Simulation summary

When PbFCl-type lanthanum oxide chloride (+4.5% (100) biaxial strain) is calculated with LAK, the calculated band gap is 4.72 eV. We ran optB88-vdW on copper difluoride (Pbca, #61) (uniaxial [100] strain of +1%) and found that its calculated band gap is 0.70 eV. We ran DFT-PBE on In5Al2PAs6 (Imm2) (-1% biaxial strain in the (001) plane) and found that its calculated band gap is 0.32 eV. When Al2GaAs3 (Imm2) is calculated with DFT-PBEsol, the calculated band gap is 1.34 eV. We ran GW (G0W0 from PBE) on SnSiC2 (P6_3mc, #186) (+1.5% [1-100]/[0001] shear strain) and found that its calculated band gap is 1.70 eV. When SrTiO3 (Pm-3m) is measured, the band gap is 3.2 eV (cubic perovskite). We ran PW91 on cubic strontium titanium trioxide (Pm-3m, #221) and found that its calculated band gap is 1.83 eV. When vanadium(IV) selenide (P-3m1, #164) is calculated with DFT-r2SCAN (remark: not the ground state), the calculated band gap is 0.00 eV. When W2AlC (P6_3/mmc, #194) is calculated with DFT-r2SCAN, the calculated band gap is 0.00 eV. We ran DFT-PBEsol on YGa2Al3N6 (Cm, #8) and found that its calculated band gap is 2.29 eV. We ran DFT-PBEsol on HgZnSe2 (P3m1, #156) (uniaxial [1-100] strain of +2.4%) and found that its calculated band gap is 0.00 eV. When Mo2S3Te (P3m1, #156) (ε_biax = -4.5% in the (0001) plane, all other strains zero) is calculated with PBE+D3(BJ), the calculated band gap is 0.27 eV. When Ru4GeSi3 (R3, #146) (uniaxial [0001] strain of -1.5%) is calculated with HSE06@PBE (remark: doubtful: the step to a band edge, which was taken from another method's bands, may not hold here), the calculated band gap is 0.27 eV. When Be5CdO6 (Cm) is calculated with DFT-r2SCAN, the calculated band gap is 3.08 eV. We ran DFT (LDA) on RuIr2NbO8 (Cmm2, #35) and found that its calculated band gap is 0.00 eV. When cubic perovskite CaHfO3 (Pm-3m) (at 8 GPa) is calculated with GW (G0W0 from LDA), the calculated band gap is 5.54 eV. In experiments on LiFeP2O7 (P21), the optical gap is 2.58 eV (single crystal, absorption edge in optical transmission). When lithium iron(III) diphosphate (P2_1, #4) is calculated with PBE+U, the calculated band gap is 2.40 eV. When Y3LuO6 (R3, #146) is calculated with DFT-HSE06, the calculated band gap is 6.01 eV. We ran HSE06@PBE on BaCa2F6 (P-3m1, #164) (P-3m1 ordering, 33% unlike pairs) and found that its calculated band gap is 8.90 eV. Measurements on unstrained WS2 (3R, R3m) find an optical gap of 2.07 eV. When 3R-tungsten(IV) sulfide (R3m, #160) (-1.5% (0001) biaxial strain) is calculated with GFN1-xTB (tight binding), the calculated band gap is 1.82 eV. Measurements on SnO2 (P42/mnm) find a band gap of 3.5 eV (n-type electrode). We ran rSCAN on tin(IV) oxide (P3_221, #154) and found that its calculated band gap is 2.34 eV. We ran DFT-HSE06 on Ba3SrMn4O12 (P-3m1, #164) (remark: not the ground state) and found that its calculated band gap is 2.19 eV. When SnGeSi (C2/m, #12) (+1% (001) biaxial strain) is calculated with SCAN, the calculated band gap is 0.00 eV. We ran PBE+D3(BJ) on Ge2SiN4 (Pm, #6) (uniaxial [010] strain of +2%) and found that its calculated band gap is 2.97 eV. We ran DFT-PBE on MgGe2TeO6 (Fm-3m, #225) and found that its calculated band gap is 2.02 eV. We ran DFT-PBE on Si5GeP8 (Pm, #6) (-3% (010) biaxial strain) and found that its calculated band gap is 0.00 eV. We ran DFT-r2SCAN on Na3ScAs2 (Cmmm) and found that its calculated band gap is 0.00 eV. When InGaS2 (P-6m2, #187) (+1.5% (0001) biaxial strain) is calculated with DFT (LDA), the calculated band gap is 0.66 eV. When Mg6ZnS7 (R-3m) is calculated with DFT-HSE06, the calculated band gap is 2.92 eV. We ran RPBE on MgSnCSe (R3m, #160) (uniaxial [11-20] strain of -0.8%) and found that its calculated band gap is 0.00 eV. We ran DFT-HSE06 on WMoSeTe2S (P3m1) (+1.5% biaxial strain in the (0001) plane, other dimensions held) and found that its calculated band gap is 0.73 eV. We ran optB88-vdW on CdPbPCl (P3m1) and found that its calculated band gap is 0.00 eV. We ran DFT-r2SCAN on Nb3W3C4 (P4mm, #99) (pressurized to 2.5 GPa) and found that its calculated band gap is 0.00 eV.